tetragonal RaAcPt2 [I41/amd] / r2SCAN meta-GGA / formation energy from the elements: -0.94 eV/atom
BaCd2Sb2 [P-3m1] / QSGW / theoretical band gap: 0.66 eV
cubic Mg2OsH6 [Fm-3m] / evGW0 / theoretical band gap: 5.03 eV
cubic YHg [Pm-3m] / r2SCAN meta-GGA / volume per atom: 25.4 Å³/atom [observed: volume = 24.92 Å³/atom (diffraction)]